Calculated properties

Task: estimate the r2SCAN+rVV10 result for tetragonal LiSr2Cu2O2Se2 [#139].
Answer: net spin moment 0.00 μB/atom

Q: What does HSE06 give for Ti5Nb2O14 [P42/mnm]?
A: The calculated direct gap Eg^dir is 0.08 eV.

Q: What does r2SCAN give for Li24Nb7TcO32 [Cm] (remark: the magnetic order is undecided)?
A: The maximum local magnetic moment is 0.98 μ_B, the magnetisation μ0M is 0.04 T and the magnetic energy difference ΔE = E_other − EFM (lowest-energy other order) is 0.0 meV per magnetic atom.

Q: What does r2SCAN give for Sc4GeTe4 [R-3m]?
A: The volumetric mass density is 5.05 g cm⁻³, the energy above the convex hull of competing phases is 49 meV per atom, the cohesion energy is 4.52 eV/atom and the total density of states (TDOS) at EF is 0.09 per eV per atom.

Task: estimate the the study of a defect (r2SCAN, against HSE06's band edges) result for interstitial Cd in CuHg2AlSe4 [I-4].
Answer: defect formation energy for a midgap Fermi level, minimized over the allowed atomic chemical potentials 1.28 eV and formation energy of the interstitial with the Fermi level at midgap, referenced to the pure element 0.27 eV

Q: What does r2SCAN+rVV10 give for CrB-type YGe [#63]?
A: The volumetric mass density is 5.96 g cm⁻³, the energy above the convex hull of competing phases is -39 meV per atom, the cohesion energy is 5.21 eV/atom and the total density of states (TDOS) at EF is 0.44 per eV per atom.

Q: What does r2SCAN+U ΔSCF, scaled to measurement give for monoclinic Gd2GeB2O8 [#14]?
A: The predicted lowest Ce³⁺ 4f → 5d excitation energy is 3.55 eV.

Q: What does r2SCAN give for the (061) surface of Ta4Ga2C [Pbam]?
A: The surface formation energy is 2.65 J m-2.

Task: estimate the r2SCAN+rVV10 result for orthorhombic Cs3Hg4 [#71].
Answer: heat of formation -0.24 eV/atom

Task: estimate the r2SCAN result for orthorhombic magnesium tetraboride [#62].
Answer: clamped-ion permittivity ε∞ computed with the r2SCAN functional 10.52

Q: What does derived from a search for surface states (r2SCAN+rVV10) give for stannite CuZn2InS4 (remark: may differ on a face or cut of like energy)?
A: The surface-to-bulk band gap ratio (semilocal DFT) is 87 %.

Q: What does r2SCAN+rVV10 give for the (110) face of orthorhombic Cu3NbSe2S2 [#35]?
A: The electron affinity (semilocal DFT) is 3.12 eV and the depth of the valence band maximum below the vacuum level in semilocal DFT is 4.73 eV.

Q: What does rev-vdW-DF2 give for Bi2Te3-type indium sesquitelluride?
A: The heat of formation is -0.24 eV/atom.
Measurements on In2Te3 (cubic, F-43m) find a formation enthalpy of -191 kJ/mol, or -0.396 eV/atom.

Q: What does r2SCAN give for orthorhombic ThCoSi2 [#63]?
A: The calculated E_gap is 0.00 eV.

Task: estimate the r2SCAN+U result for B_{i} in orthorhombic BaNiO2 [#63].
Answer: B binding energy (one added atom) 0.46 eV, effective volume of one added boron atom 16.3 Å³ and change in total magnetic moment of the cell on adding one B atom 3 μ_B

Task: estimate the r2SCAN result for the (103) face of tetragonal Cu2BeSiSe4 [#121].
Answer: surface formation energy 0.50 J m-2

Q: What does r2SCAN give for orthorhombic LaMnGe2 [#63]?
A: The modulus of elasticity in shear is 41 GPa and the elastic modulus (E) is 103 GPa.

Q: What does a learned potential, on slabs that it relaxed and DFT didn't give for orthorhombic Y2Mo3Ge4 [#62]?
A: The Wulff-averaged surface energy from slabs optimized by a machine learning interatomic potential without DFT relaxation is 1.92 J m-2, the area fraction of the dominant facet family in the Wulff shape (MLIP-relaxed slabs, no DFT relaxation) is 18 %, the equilibrium morphology flatness from MLFF-optimised slabs without DFT re-optimisation is 1.027, the Wulff shape elongation (MLIP-relaxed slabs, no DFT relaxation) is 1.04 and the equilibrium morphology sphericity (slabs optimised by ML potential, not by DFT) is 0.96.

Q: What does PBEsol give for DyPt2In [P63/mmc]?
A: The V/N is 19.6 Å3/atom.

Task: estimate the r2SCAN+rVV10 result for the (211) face of tetragonal TiGe2O6 [#136].
Answer: surface formation energy 1.29 J m-2

Task: estimate the r2SCAN result for trigonal NiAuSb2 [#164].
Answer: volumetric mass density 10.18 g cm⁻³, energy above the convex hull of competing phases 12 meV per atom, cohesion energy 3.43 eV/atom and total density of states (TDOS) at EF 0.40 per eV per atom

Task: estimate the r2SCAN result for τ-Ni21B6Sb2.
Answer: maximum local magnetic moment 0.55 μ_B, magnetisation μ0M 0.06 T, abs((N_↑ − N_↓)/(N_↑ + N_↓)) at EF 24 % and magnetic energy difference ΔE = E_other − EFM (lowest-energy other order) 17 meV per magnetic atom

Q: What does r2SCAN give for orthorhombic Ba4Dy2Cu6NiO15 [#38]?
A: The volumetric mass density is 6.94 g cm⁻³ and the energy above the convex hull of competing phases is 17 meV per atom.

Task: estimate the r2SCAN+rVV10 result for hexagonal Nb3GaC2 [#194].
Answer: volumetric mass density 7.78 g cm⁻³, energy above the convex hull of competing phases -13 meV per atom, cohesion energy 7.12 eV/atom and total density of states (TDOS) at EF 0.24 per eV per atom

Q: What does r2SCAN+rVV10 give for monoclinic CrTa2S6 [#12] (remark: the magnetic order is undecided)?
A: The maximum local magnetic moment is 2.54 μ_B, the magnetisation μ0M is 0.17 T, the abs((N_↑ − N_↓)/(N_↑ + N_↓)) at EF is 48 % and the magnetic energy difference ΔE = E_other − EFM (lowest-energy other order) is 1 meV per magnetic atom.

Q: What does r2SCAN give for perovskite gadolinium scandium oxide?
A: The V/N is 12.5 Å3/atom.
Measurements on GdScO3 (Pnma) find a volume of 12.47 Å³/atom (diffraction).

Q: What does r2SCAN+rVV10 give for tetragonal MgAs2 [#98]?
A: The net spin moment is 0.00 μB/atom.

Q: What does r2SCAN+rVV10 give for Bi2MnSe4 [R-3m]?
A: The splitting between the lowest and next conduction bands at the conduction band minimum is 0.76 eV, the closest approach in energy of the top valence band to the next lower band around the VBM is 0.11 eV, the hole effective mass in the lightest direction is 0.48 m_0, the highest hole effective mass in any crystal direction is 0.65 m_0, the abs(Ev↑ − Ev↓) is 0.02 eV and the vertical energy spacing from the valence band edge to the next band below is 1.13 eV.

Q: What does r2SCAN give for the (100) surface of Ta3Nb2Ru [Imma]?
A: The vacuum work function is 4.54 eV.

Q: What does r2SCAN give for the (010) face of orthorhombic Mg2HgS3 [#36]?
A: The surface formation energy is 0.47 J m-2.

Q: What does HSE06 give for calcite-type indium(III) borate (temperature: 300)?
A: The largest principal value of the lattice thermal conductivity tensor at 300 K (HSE06, phonon BTE) is 16.06 W m⁻¹ K⁻¹, the directionally averaged lattice thermal conductivity κL of the isotopically pure crystal at 300 K from the HSE06 phonon BTE is 16.16 W m⁻¹ K⁻¹, the relative contribution of four-phonon processes to the scattering of heat-carrying modes at 300 K, from the Boltzmann transport equation with HSE06 is 4.7 %, the MFP below which phonons contribute 50% of κ_lat at 300 K (HSE06, BTE) is 51.4 nm, the 300 K lattice thermal conductivity (LTC) along a from the Peierls–Boltzmann equation using HSE06 is 15.95 W m⁻¹ K⁻¹ and the κL along b at 300 K (BTE, HSE06) is 15.95 W m⁻¹ K⁻¹.

Q: What does r2SCAN give for trigonal LiSmCu2P2 [#164]?
A: The volumetric mass density is 6.24 g cm⁻³, the energy above the convex hull of competing phases is -48 meV per atom and the total density of states (TDOS) at EF is 0.06 per eV per atom.